DFT results

CuBiCl₄ (#166) was studied in r2SCAN meta-GGA, where its mean atomic volume equals 24.0 Å³ per atom.
berlinite AlPO₄ (#152) (-1% biaxial strain in the (0001) plane) was studied in DFT (PBE), where its mean atomic volume equals 13.5 Å³ per atom. In experiments on unstrained AlPO4 (P3221), the volume is 12.88 Å³/atom (298 K, diffraction).
Co2Ag (I4/mmm) (-2.4% biaxial strain in the (001) plane) was studied in MACE-MPA-0 (machine-learned potential), where its mean atomic volume equals 13.3 Å³ per atom.
Within SevenNet-l3i5 (machine-learned potential), YZrPt₄ (#216) (at 10 GPa) is found to have a mean atomic volume of 17.6 Å³ per atom.
PbSn₄Se₅ (#139) (+0.75% uniaxial strain along [100]) was studied in PET-OMAD-S (machine-learned potential), where its mean atomic volume equals 26.8 Å³ per atom.
Within DFT-LDA, VNbS₄ (#65) (at 8 GPa) is found to have a mean atomic volume of 16.9 Å³ per atom.
Within MACE-MPA-0 (machine-learned potential), RbAgBrI (R3m) is found to have a mean atomic volume of 35.8 Å³ per atom.
Within r2SCAN meta-GGA, MgScGaO₄ (#160) is found to have a mean atomic volume of 11.3 Å³ per atom.
Within GFN1-xTB (tight binding), InGaPAs (#160) is found to have a mean atomic volume of 24.4 Å³ per atom.
Within EAM (force field), CsCl-type FeAl (+1% uniaxial strain along [001]) is found to have a mean atomic volume of 13.5 Å³ per atom. Experimentally, unstrained FeAl (Pm-3m) has a volume of 12.32 Å³/atom (diffraction).
Si₄C (#8) (+0.5% biaxial strain in the (0001) plane) was studied in PET-OMAD-S (machine-learned potential), where its mean atomic volume equals 15.8 Å³ per atom.
Within PBEsol+D3(BJ), Ga₂PAs (#31) is found to have a mean atomic volume of 21.2 Å³ per atom.